PBE predicts that NdFe2In9 [P6/mmm] has an atomic volume of 23.3 A^3/atom.
CHGNet 0.3.0 (machine-learned potential) gives C15 LuCo2 an atomic volume of 14.5 A^3/atom. As measured, it has a volume of 15.06 Å³/atom (diffraction).
PBE predicts that rock-salt lutetium monosulfide [Fm-3m] has an atomic volume of 19.6 A^3/atom. When it is measured, the volume is 18.82 Å³/atom (diffraction).
MACE-MPA-0 (machine-learned potential) gives hcp tin [P6_3/mmc] an atomic volume of 27.5 A^3/atom. In experiments on Sn (I41/amd), the volume is 27.06 Å³/atom (298 K, diffraction).
PBEsol gives YNiAl [P-62m] an atomic volume of 17.6 A^3/atom.
CHGNet 0.3.0 (machine-learned potential) gives RuFe2Ni [P4/mmm] (+3% uniaxial strain along [001]) an atomic volume of 12.3 A^3/atom.
PET-OMat-S (machine-learned potential) predicts that B2 NiSi [Pm-3m] has an atomic volume of 11.2 A^3/atom. In the lab, NiSi (Pnma) shows a volume of 12.10 Å³/atom (diffraction).
PBEsol predicts that ordered GaP0.5As0.5 [Pmn2_1] has an atomic volume of 21.3 A^3/atom.
PBE gives IGZO (InGaZnO4) [R3m] (+1.5% (0001) biaxial strain) an atomic volume of 12.3 A^3/atom.
LDA predicts that ordered HgS0.5Se0.5 [R3m] (remark: doubtful) has an atomic volume of 26.5 A^3/atom.
MACE-MPA-0 (machine-learned potential) predicts that NaBiSn2O6 [P4mm] has an atomic volume of 14.0 A^3/atom.
PBEsol predicts that SnGe7 [P-43m] has an atomic volume of 24.3 A^3/atom.